Q: What does Boltzmann equation in r2SCAN give for germanium disulfide (Fd-3m)?
A: The share of the lattice thermal conductivity that is tunnelling between modes at 300 K by the Boltzmann equation in r2SCAN is 7.33 %, the ratio of the best direction's lattice thermal conductivity to the worst's at 300 K by the Boltzmann equation in r2SCAN is 1.00, the lattice thermal conductivity in its worst direction at 300 K by the Boltzmann equation in r2SCAN is 5.08 W/(m K), the mean width of the phonons, as a share of their frequency, at 300 K by the Boltzmann equation in r2SCAN is 2.80 % and the mean lattice thermal conductivity in r2SCAN at 300 K is 5.08 W/(m K).

Task: estimate the Boltzmann equation in r2SCAN result for sodium zinc platinum oxide (Na2ZnPtO4) (P2/m).
Answer: share of the lattice thermal conductivity that is tunnelling between modes at 300 K by the Boltzmann equation in r2SCAN 2.77 %, ratio of the best direction's lattice thermal conductivity to the worst's at 300 K by the Boltzmann equation in r2SCAN 3.36, lattice thermal conductivity in its worst direction at 300 K by the Boltzmann equation in r2SCAN 4.53 W/(m K), mean width of the phonons, as a share of their frequency, at 300 K by the Boltzmann equation in r2SCAN 1.94 % and mean lattice thermal conductivity at 300 K by the Boltzmann equation in r2SCAN 8.77 W/(m K)

Task: estimate the Boltzmann equation in r2SCAN result for Y2SiS (I41/amd).
Answer: share of the lattice thermal conductivity that is tunnelling between modes at 300 K by the Boltzmann equation in r2SCAN 1.19 % and mean width of the phonons, as a share of their frequency, at 300 K by the Boltzmann equation in r2SCAN 0.78 %

Task: estimate the Boltzmann equation in r2SCAN+rVV10 result for GaSiS3 (P-31m).
Answer: share of the lattice thermal conductivity that is tunnelling between modes at 300 K by the Boltzmann equation in r2SCAN 6.69 %, ratio of the lattice thermal conductivity in r2SCAN with dispersion forces at 300 K in the best direction to that in the worst 2.71, lattice thermal conductivity in its worst direction at 300 K by the Boltzmann equation in r2SCAN 1.63 W/(m K), mean width of the phonons, as a share of their frequency, in r2SCAN with dispersion forces at 300 K 3.5 % and mean lattice thermal conductivity at 300 K by the Boltzmann equation in r2SCAN 3.50 W/(m K)

Task: estimate the Boltzmann equation in r2SCAN result for calcium tin selenide (Ca3SnSe4) (P4/mmm).
Answer: share of the lattice thermal conductivity that is tunnelling between modes at 300 K by the Boltzmann equation in r2SCAN 7.94 %, ratio of the best direction's lattice thermal conductivity to the worst's at 300 K by the Boltzmann equation in r2SCAN 2.25, lattice thermal conductivity in its worst direction at 300 K by the Boltzmann equation in r2SCAN 1.68 W/(m K), mean width of the phonons, as a share of their frequency, at 300 K by the Boltzmann equation in r2SCAN 3.91 % and mean lattice thermal conductivity at 300 K by the Boltzmann equation in r2SCAN 3.08 W/(m K)

Q: What does Boltzmann equation in r2SCAN give for CdZn2S3 (Cc)?
A: The share of the lattice thermal conductivity that is tunnelling between modes at 300 K by the Boltzmann equation in r2SCAN is 1.25 %, the ratio of the best direction's lattice thermal conductivity to the worst's at 300 K by the Boltzmann equation in r2SCAN is 1.14, the lattice thermal conductivity in its worst direction at 300 K by the Boltzmann equation in r2SCAN is 9.83 W/(m K), the mean width of the phonons, as a share of their frequency, at 300 K by the Boltzmann equation in r2SCAN is 1.40 % and the mean lattice thermal conductivity in r2SCAN at 300 K is 10.5 W/(m K).

Q: What does Boltzmann equation in r2SCAN give for ordered Ga0.75Al0.25N (Pm)?
A: The share of the lattice thermal conductivity that is tunnelling between modes at 300 K by the Boltzmann equation in r2SCAN is 0.05 %, the ratio of the best direction's lattice thermal conductivity to the worst's at 300 K by the Boltzmann equation in r2SCAN is 1.30, the lattice thermal conductivity in its worst direction at 300 K by the Boltzmann equation in r2SCAN is 126.41 W/(m K), the mean width of the phonons, as a share of their frequency, at 300 K by the Boltzmann equation in r2SCAN is 0.30 % and the mean lattice thermal conductivity in r2SCAN at 300 K is 141.2 W/(m K).

Task: estimate the Boltzmann equation in r2SCAN result for CaFe2O4-type Gd2BaO4.
Answer: share of the lattice thermal conductivity that is tunnelling between modes at 300 K by the Boltzmann equation in r2SCAN 8.60 % and mean width of the phonons, as a share of their frequency, at 300 K by the Boltzmann equation in r2SCAN 2.63 %

Q: What does Boltzmann equation in r2SCAN give for indium gallium tin oxide (InGaSnO5) (P2/m)?
A: The share of the lattice thermal conductivity that is tunnelling between modes at 300 K by the Boltzmann equation in r2SCAN is 2.92 %, the ratio of the best direction's lattice thermal conductivity to the worst's at 300 K by the Boltzmann equation in r2SCAN is 3.41, the lattice thermal conductivity in its worst direction at 300 K by the Boltzmann equation in r2SCAN is 7.17 W/(m K), the mean width of the phonons, as a share of their frequency, at 300 K by the Boltzmann equation in r2SCAN is 1.01 % and the mean lattice thermal conductivity in r2SCAN at 300 K is 14.1 W/(m K).

Task: estimate the Boltzmann equation in r2SCAN+rVV10 result for ZrOTe (P4/nmm).
Answer: share of the lattice thermal conductivity that is tunnelling between modes at 300 K by the Boltzmann equation in r2SCAN 1.10 %, ratio of the best direction's lattice thermal conductivity to the worst's at 300 K by the Boltzmann equation in r2SCAN 6.50, lattice thermal conductivity in its worst direction at 300 K by the Boltzmann equation in r2SCAN 2.09 W/(m K), mean width of the phonons, as a share of their frequency, at 300 K by the Boltzmann equation in r2SCAN 1.74 % and mean lattice thermal conductivity in r2SCAN with dispersion forces at 300 K 9.75 W/(m K)

Task: estimate the Boltzmann equation in r2SCAN+rVV10 result for indium sulfide (In4S3) (Pnnm).
Answer: share of the lattice thermal conductivity that is tunnelling between modes at 300 K by the Boltzmann equation in r2SCAN 19.00 %, ratio of the best direction's lattice thermal conductivity to the worst's at 300 K by the Boltzmann equation in r2SCAN 2.27, lattice thermal conductivity in its worst direction at 300 K by the Boltzmann equation in r2SCAN 0.54 W/(m K), mean width of the phonons, as a share of their frequency, at 300 K by the Boltzmann equation in r2SCAN 4.30 % and mean lattice thermal conductivity at 300 K by the Boltzmann equation in r2SCAN 0.81 W/(m K)

Task: estimate the Boltzmann equation in r2SCAN result for bismuth titanium oxide (Bi2TiO5) (Cmc21).
Answer: share of the lattice thermal conductivity that is tunnelling between modes at 300 K by the Boltzmann equation in r2SCAN 35.58 %, ratio of the best direction's lattice thermal conductivity to the worst's at 300 K by the Boltzmann equation in r2SCAN 1.39, lattice thermal conductivity in its worst direction at 300 K by the Boltzmann equation in r2SCAN 1.12 W/(m K), mean width of the phonons, as a share of their frequency, at 300 K by the Boltzmann equation in r2SCAN 6.10 % and mean lattice thermal conductivity in r2SCAN at 300 K 1.33 W/(m K)

Q: What does Boltzmann equation in r2SCAN+rVV10 give for PbGe3Se4 (Pm)?
A: The share of the lattice thermal conductivity that is tunnelling between modes at 300 K by the Boltzmann equation in r2SCAN is 6.01 %, the ratio of the best direction's lattice thermal conductivity to the worst's at 300 K by the Boltzmann equation in r2SCAN is 4.20, the lattice thermal conductivity in its worst direction at 300 K by the Boltzmann equation in r2SCAN is 0.65 W/(m K), the mean width of the phonons, as a share of their frequency, at 300 K by the Boltzmann equation in r2SCAN is 2.47 % and the mean lattice thermal conductivity at 300 K by the Boltzmann equation in r2SCAN is 1.54 W/(m K).

Q: What does Boltzmann equation in r2SCAN+rVV10 give for ordered Cd0.5Zn0.5Te (I-42d)?
A: The share of the lattice thermal conductivity that is tunnelling between modes at 300 K by the Boltzmann equation in r2SCAN is 2.00 %, the ratio of the best direction's lattice thermal conductivity to the worst's at 300 K by the Boltzmann equation in r2SCAN is 1.09, the lattice thermal conductivity in its worst direction at 300 K by the Boltzmann equation in r2SCAN is 5.08 W/(m K), the mean width of the phonons, as a share of their frequency, at 300 K by the Boltzmann equation in r2SCAN is 1.50 % and the mean lattice thermal conductivity in r2SCAN with dispersion forces at 300 K is 5.38 W/(m K).
Experiment gives Cd0.5Zn0.5Te (alloy, F-43m) a thermal conductivity of 2.473 W/(m K) (295 K, photopyroelectric diffusivity and effusivity).

Q: What does Boltzmann equation in r2SCAN+rVV10 give for ordered Hg0.5Cd0.5Te0.5Se0.5 (R3m)?
A: The share of the lattice thermal conductivity that is tunnelling between modes at 300 K by the Boltzmann equation in r2SCAN is 8.68 % and the mean width of the phonons, as a share of their frequency, at 300 K by the Boltzmann equation in r2SCAN is 7.43 %.

Q: What does Boltzmann equation in r2SCAN give for Cd3ZnO4 (Pmn21)?
A: The share of the lattice thermal conductivity that is tunnelling between modes at 300 K by the Boltzmann equation in r2SCAN is 3.00 %, the ratio of the best direction's lattice thermal conductivity to the worst's at 300 K by the Boltzmann equation in r2SCAN is 1.46, the lattice thermal conductivity in its worst direction at 300 K by the Boltzmann equation in r2SCAN is 5.63 W/(m K), the mean width of the phonons, as a share of their frequency, at 300 K by the Boltzmann equation in r2SCAN is 1.30 % and the mean lattice thermal conductivity in r2SCAN at 300 K is 6.79 W/(m K).

Task: estimate the Boltzmann equation in r2SCAN+rVV10 result for niobium nitride (Nb3N2) (R-3c).
Answer: share of the lattice thermal conductivity that is tunnelling between modes at 300 K by the Boltzmann equation in r2SCAN 0.17 % and mean width of the phonons, as a share of their frequency, at 300 K by the Boltzmann equation in r2SCAN 0.14 %

Q: What does Boltzmann equation in r2SCAN give for ordered CuGaTe0.5S1.5 (C2)?
A: The share of the lattice thermal conductivity that is tunnelling between modes at 300 K by the Boltzmann equation in r2SCAN is 1.47 %, the ratio of the best direction's lattice thermal conductivity to the worst's at 300 K by the Boltzmann equation in r2SCAN is 1.24, the lattice thermal conductivity in its worst direction at 300 K by the Boltzmann equation in r2SCAN is 6.90 W/(m K), the mean width of the phonons, as a share of their frequency, in r2SCAN at 300 K is 2.6 % and the mean lattice thermal conductivity at 300 K by the Boltzmann equation in r2SCAN is 7.91 W/(m K).

Task: estimate the Boltzmann equation in r2SCAN result for calcium bismuth oxide (CaBi4O9) (P2/c).
Answer: share of the lattice thermal conductivity that is tunnelling between modes at 300 K by the Boltzmann equation in r2SCAN 29.16 %, ratio of the best direction's lattice thermal conductivity to the worst's at 300 K by the Boltzmann equation in r2SCAN 1.35, lattice thermal conductivity in its worst direction at 300 K by the Boltzmann equation in r2SCAN 1.38 W/(m K), mean width of the phonons, as a share of their frequency, at 300 K by the Boltzmann equation in r2SCAN 4.33 % and mean lattice thermal conductivity at 300 K by the Boltzmann equation in r2SCAN 1.56 W/(m K)

Q: What does Boltzmann equation in r2SCAN give for Al2ZnGeN4 (I-42m)?
A: The share of the lattice thermal conductivity that is tunnelling between modes at 300 K by the Boltzmann equation in r2SCAN is 0.00 %, the ratio of the best direction's lattice thermal conductivity to the worst's at 300 K by the Boltzmann equation in r2SCAN is 1.11, the lattice thermal conductivity in its worst direction at 300 K by the Boltzmann equation in r2SCAN is 73.56 W/(m K), the mean width of the phonons, as a share of their frequency, in r2SCAN at 300 K is 0.4 % and the mean lattice thermal conductivity at 300 K by the Boltzmann equation in r2SCAN is 79.04 W/(m K).

Q: What does Boltzmann equation in r2SCAN give for 10H-silicon carbide (P3m1)?
A: The share of the lattice thermal conductivity that is tunnelling between modes at 300 K by the Boltzmann equation in r2SCAN is 0.63 %, the ratio of the best direction's lattice thermal conductivity to the worst's at 300 K by the Boltzmann equation in r2SCAN is 1.46, the lattice thermal conductivity in its worst direction at 300 K by the Boltzmann equation in r2SCAN is 264.13 W/(m K), the mean width of the phonons, as a share of their frequency, at 300 K by the Boltzmann equation in r2SCAN is 0.13 % and the mean lattice thermal conductivity at 300 K by the Boltzmann equation in r2SCAN is 345.46 W/(m K).
In experiments on SiC (6H, P63mc), the thermal conductivity is 4.9 W/(cm K) (293 K, doping 1e17 cm-3).

Q: What does Boltzmann equation in r2SCAN+rVV10 give for silver zinc indium telluride (AgZn2InTe4) (I-42m)?
A: The share of the lattice thermal conductivity that is tunnelling between modes at 300 K by the Boltzmann equation in r2SCAN is 2.39 %, the ratio of the best direction's lattice thermal conductivity to the worst's at 300 K by the Boltzmann equation in r2SCAN is 1.14, the lattice thermal conductivity in its worst direction at 300 K by the Boltzmann equation in r2SCAN is 3.33 W/(m K), the mean width of the phonons, as a share of their frequency, at 300 K by the Boltzmann equation in r2SCAN is 1.81 % and the mean lattice thermal conductivity in r2SCAN with dispersion forces at 300 K is 3.6 W/(m K).

Task: estimate the Boltzmann equation in r2SCAN result for ditellurium pentoxide (P21).
Answer: share of the lattice thermal conductivity that is tunnelling between modes at 300 K by the Boltzmann equation in r2SCAN 3.22 %, ratio of the best direction's lattice thermal conductivity to the worst's at 300 K by the Boltzmann equation in r2SCAN 3.08, lattice thermal conductivity in its worst direction at 300 K by the Boltzmann equation in r2SCAN 2.94 W/(m K), mean width of the phonons, as a share of their frequency, at 300 K by the Boltzmann equation in r2SCAN 1.55 % and mean lattice thermal conductivity at 300 K by the Boltzmann equation in r2SCAN 6.33 W/(m K)

Task: estimate the Boltzmann equation in r2SCAN+rVV10 result for Al2GeTe (I-42d).
Answer: share of the lattice thermal conductivity that is tunnelling between modes at 300 K by the Boltzmann equation in r2SCAN 0.66 %, ratio of the best direction's lattice thermal conductivity to the worst's at 300 K by the Boltzmann equation in r2SCAN 1.11, lattice thermal conductivity in its worst direction at 300 K by the Boltzmann equation in r2SCAN 21.68 W/(m K), mean width of the phonons, as a share of their frequency, at 300 K by the Boltzmann equation in r2SCAN 0.72 % and mean lattice thermal conductivity at 300 K by the Boltzmann equation in r2SCAN 23.31 W/(m K)

Q: What does Boltzmann equation in r2SCAN give for Pb3GeO5 (P21)?
A: The share of the lattice thermal conductivity that is tunnelling between modes at 300 K by the Boltzmann equation in r2SCAN is 33.63 %, the ratio of the lattice thermal conductivity in r2SCAN at 300 K in the best direction to that in the worst is 1.29, the lattice thermal conductivity in r2SCAN at 300 K in the worst direction is 0.78 W/(m K), the mean width of the phonons, as a share of their frequency, in r2SCAN at 300 K is 6.5 % and the mean lattice thermal conductivity at 300 K by the Boltzmann equation in r2SCAN is 0.88 W/(m K).

Task: estimate the Boltzmann equation in r2SCAN result for magnesium scandium aluminum oxide (MgScAlO4) (R3m).
Answer: share of the lattice thermal conductivity that is tunnelling between modes at 300 K by the Boltzmann equation in r2SCAN 1.47 %, ratio of the best direction's lattice thermal conductivity to the worst's at 300 K by the Boltzmann equation in r2SCAN 1.44, lattice thermal conductivity in its worst direction at 300 K by the Boltzmann equation in r2SCAN 18.04 W/(m K), mean width of the phonons, as a share of their frequency, at 300 K by the Boltzmann equation in r2SCAN 1.43 % and mean lattice thermal conductivity in r2SCAN at 300 K 23.31 W/(m K)
As measured, MgScAlO4 (R-3m) has a thermal conductivity of 4.2 W/(m K) (295 K, laser flash).

Q: What does Boltzmann equation in r2SCAN give for zinc hafnium nitride (ZnHfN2) (P3m1)?
A: The share of the lattice thermal conductivity that is tunnelling between modes at 300 K by the Boltzmann equation in r2SCAN is 2.48 %, the ratio of the best direction's lattice thermal conductivity to the worst's at 300 K by the Boltzmann equation in r2SCAN is 1.35, the lattice thermal conductivity in its worst direction at 300 K by the Boltzmann equation in r2SCAN is 6.99 W/(m K), the mean width of the phonons, as a share of their frequency, at 300 K by the Boltzmann equation in r2SCAN is 3.32 % and the mean lattice thermal conductivity in r2SCAN at 300 K is 8.64 W/(m K).

Task: estimate the Boltzmann equation in r2SCAN result for Cd2GeO4 (P4322).
Answer: share of the lattice thermal conductivity that is tunnelling between modes at 300 K by the Boltzmann equation in r2SCAN 6.51 %, ratio of the best direction's lattice thermal conductivity to the worst's at 300 K by the Boltzmann equation in r2SCAN 1.02, lattice thermal conductivity in its worst direction at 300 K by the Boltzmann equation in r2SCAN 6.30 W/(m K), mean width of the phonons, as a share of their frequency, at 300 K by the Boltzmann equation in r2SCAN 2.33 % and mean lattice thermal conductivity in r2SCAN at 300 K 6.33 W/(m K)

Q: What does Boltzmann equation in r2SCAN+rVV10 give for hexagonal gallium(II) sulfide?
A: The share of the lattice thermal conductivity that is tunnelling between modes at 300 K by the Boltzmann equation in r2SCAN is 0.18 %, the ratio of the best direction's lattice thermal conductivity to the worst's at 300 K by the Boltzmann equation in r2SCAN is 13.34, the lattice thermal conductivity in its worst direction at 300 K by the Boltzmann equation in r2SCAN is 3.02 W/(m K), the mean width of the phonons, as a share of their frequency, at 300 K by the Boltzmann equation in r2SCAN is 0.47 % and the mean lattice thermal conductivity at 300 K by the Boltzmann equation in r2SCAN is 27.85 W/(m K).
Experimentally, it has a thermal conductivity of 10 W/(m K) (single crystal, in the basal plane, 295 K, steady-state heat flow).

Q: What does Boltzmann equation in r2SCAN give for calcium tin oxide (Ca2Sn3O8) (C2/m)?
A: The share of the lattice thermal conductivity that is tunnelling between modes at 300 K by the Boltzmann equation in r2SCAN is 2.56 %, the ratio of the best direction's lattice thermal conductivity to the worst's at 300 K by the Boltzmann equation in r2SCAN is 1.75, the lattice thermal conductivity in r2SCAN at 300 K in the worst direction is 7.30 W/(m K), the mean width of the phonons, as a share of their frequency, at 300 K by the Boltzmann equation in r2SCAN is 1.28 % and the mean lattice thermal conductivity at 300 K by the Boltzmann equation in r2SCAN is 10.52 W/(m K).

Q: What does Boltzmann equation in r2SCAN give for strontium aluminum oxide (Sr5Al6O14) (Cmc21)?
A: The share of the lattice thermal conductivity that is tunnelling between modes at 300 K by the Boltzmann equation in r2SCAN is 21.35 % and the mean width of the phonons, as a share of their frequency, at 300 K by the Boltzmann equation in r2SCAN is 1.79 %.

Q: What does Boltzmann equation in r2SCAN give for perovskite bismuth indate (Pna21)?
A: The share of the lattice thermal conductivity that is tunnelling between modes at 300 K by the Boltzmann equation in r2SCAN is 14.84 %, the ratio of the best direction's lattice thermal conductivity to the worst's at 300 K by the Boltzmann equation in r2SCAN is 1.19, the lattice thermal conductivity in its worst direction at 300 K by the Boltzmann equation in r2SCAN is 2.82 W/(m K), the mean width of the phonons, as a share of their frequency, at 300 K by the Boltzmann equation in r2SCAN is 4.06 % and the mean lattice thermal conductivity at 300 K by the Boltzmann equation in r2SCAN is 3.05 W/(m K).